Computed values

1. TlI [Fm-3m]: r²SCAN+rVV10 volume 42 Å³ per atom; vs measured: TlI (Pm-3m): volume = 36.99 Å³/atom (diffraction)
2. ordered GeTe$_{0.5}$Se$_{0.5}$ [R3m]: rev-vdW-DF2 volume 25 Å³ per atom
3. SrPdCd$_2$ [Cmcm]: DFT-PBEsol volume 23 Å³ per atom
4. BiTeI [P3m1]: r²SCAN+rVV10 volume 38 Å³ per atom
5. BiBeHBO$_4$(OH) [Cc]: r²SCAN+rVV10 volume 9 Å³ per atom
6. ThOs2Si2 [I4/mmm]: DFT-r2SCAN volume 17 Å³ per atom
7. TlSbS$_2$ [C2/c]: DFT-HSE06 volume 30 Å³ per atom; vs measured: TlSbS2 (P-1): volume = 26.66 Å³/atom (diffraction)
8. NaPbP [P6$_3$/mmc]: DFT-r2SCAN volume 23 Å³ per atom
9. Ba4Bi2O [I4mm]: r²SCAN+rVV10 volume 37 Å³ per atom
10. Cs$_2$Ag$_3$I$_7$ [Pm]: r²SCAN+rVV10 volume 40 Å³ per atom
11. NaRuHgAs [P4/nmm]: DFT-PBEsol volume 21 Å³ per atom
12. Rb$_2$NbVO$_6$ [P2$_1$/m]: DFT-r2SCAN volume 18 Å³ per atom